DFT results

Within DFT (PBEsol), the Na(In) defect in InVO4-V (1 of 4 replaced) is found to have a net spin magnetization integrated over the cell of 2 μB and a largest local magnetic moment (spin contribution) of 0.509 μB.
The (11-20) facet of MgHgZn2Te4 (magnesium mercury zinc telluride) (space group No. 156) (8.8 Å thick film) was studied in hybrid DFT (HSE06), where its ionisation energy equals 5.8 eV.
The Ca(Sr) defect in Sr-Al-Sn compound Sr2Al3Sn (space group No. 166) (1 of 8 replaced) was studied in SG4, where its density of electronic states g(E) within roughly 0.4 eV on either side of the Fermi level equals 0.425 states/eV per atom.
Within MACE-MPA-0 (machine-learned potential), the V(Ge) (q = 0) defect (site 2 of 4) in Ge4Bi3InTe10 (space group No. 6) (36-atom supercell, referenced to the pure elements) (remark: doubtful: it includes the strain energy of another functional's geometry) is found to have a formation energy E_f of 0.9 eV.
Ba2NiPtGe6 (barium nickel platinum germanide) (space group No. 38) was studied in MACE-MPA-0 (machine-learned potential), where its polycrystalline transverse sound velocity equals 2.214 km s⁻¹ and its Debye temperature from elastic constants equals 263.8 K.
Within DFT (r2SCAN), the Cu(Ir) defect in Mg-Ir-Zn compound Mg4IrZn (space group No. 140) (1 of 8 replaced) is found to have a substitution energy of 1.3 eV.
The V(Cu) (q = 0) defect (site 2 of 3) in Ru-Cu-Al compound RuCu3Al4 (space group No. 123) (32-atom supercell, referenced to the pure elements) was studied in DFT (PBEsol), where its formation energy E_f equals 0.5 eV.
In experiments on Na3ErCl6 (P21/c), a = 6.845, b = 7.252 Å (single crystal, single-crystal diffraction, on the paper's own axes). Na3ErCl6 (sodium erbium chloride) (space group No. 14) was studied in DFT (PBEsol), where its a equals 6.731 Å, its lattice constant b equals 7.250 Å, its c equals 12.01 Å, its mass per unit volume equals 3.043 g/cm^3, its mean distance to the closest neighbouring atom equals 2.653 Å and its lattice parameter β (conventional cell) equals 123.3 deg.
Mn substituting for Ni (next to 3 Ni, 6 Ru and 5 Si) in RuNiSi (space group P3m1) (1 in 12) was studied in DFT (PBEsol), where its density of electronic states g(E) within roughly 0.4 eV on either side of the Fermi level equals 0.647 states/eV per atom, its spin polarization P close to the Fermi level equals -3.19 %, its net spin magnetization integrated over the cell equals 1.118 μB and its largest local magnetic moment (spin contribution) equals 1.092 μB.
Within MS0, the (110) facet of Hf-Rh-Co-Ga compound HfRhCoGa (space group No. 216) (8.6 Å thick film) is found to have a density of electronic states g(E) within roughly 0.2 eV on either side of the Fermi level of 0.401 states/eV per atom, a spin polarization P close to the Fermi level of 27.99 % and a largest local magnetic moment (spin contribution) of 1.326 μB.
Within DFT (r2SCAN), Li2NbF6 (lithium niobium fluoride) (space group No. 162) is found to have a formation energy per atom of -3.2 eV per atom.
The V(In) (q = 0) defect (site 2 of 5) in In5GaN4As2 (space group No. 8) (24-site supercell) was studied in DFT (r2SCAN), where its density of electronic states g(E) within roughly 0.4 eV on either side of the Fermi level equals 0.183 states/eV per atom.